Formula & Symmetry & System & Functional & Remark & Result & measured \\
\hline
Tl$_2$Te$_5$ & I4/m & - & PBE & - & elastic modulus C$_{33}$ 37.55 GPa; elastic modulus C$_{44}$ 5.72 GPa; Poisson's ratio from the Hill-averaged bulk and shear moduli 0.201; longitudinal sound speed in the polycrystalline material 1.917 km/s; v$_t$ (polycrystal) 1.173 km/s; elastic-constant Debye temperature T$_D$ 114.1 K & - \\
In2Ga2As3Sb & R3m & - & PBEsol & - & enthalpy of formation -0.16 eV atom⁻¹ & - \\
LiC & Immm & - & HSEsol & - & computed energy gap 4.68 eV & - \\
HfTiSe$_4$ & - & two-dimensional (2D) nanosheet, keeping the HfZrSe$_4$ lattice & LDA & - & EA 5.57 eV & - \\
rock-salt PbSe & Fm-3m & at 0.5 GPa & GW (G0W0 from PBE) & - & computed energy gap 0.57 eV & PbSe (halite, Fm-3m) at ambient pressure: band gap 0.27 eV \\
GeSi3O8 & P2/m & +2% biaxial strain in the (001) plane, other dimensions held & GLLB-SC & - & computed smallest direct gap 5.292 eV & - \\
ScYAlN$_3$ & P3m1 & - & optB88-vdW & - & frequency of the lowest Γ-point optical mode (negative values denote imaginary frequencies) 142.5 cm^-1 & - \\
CsPbBrCl$_2$ & P4/mmm & (100) plane strained biaxially by -2% & GLLB-SC & - & CBM effective mass 0.24 m0 & - \\
lithium metagermanate (Li$_2$GeO$_3$) & Cmc2$_1$ & - & PBE+D3(BJ) & - & computed smallest direct gap 3.703 eV & optical gap 6.0 eV \\
zinc blende magnesium oxide & - & - & PBE & - & V/N 12.3 Å³/atom & MgO (Fm-3m): volume 9.34 Å³/atom (296 K, diffraction) \\
Au$_4$NF & P$\bar{4}$3m & - & PBEsol & - & computed energy gap 0.00 eV & - \\
MoVP$_2$I$_2$ & P$\bar{6}$m2 & pressure: 1 GPa & LDA & doubtful & V/N 20.7 Å³/atom & - \\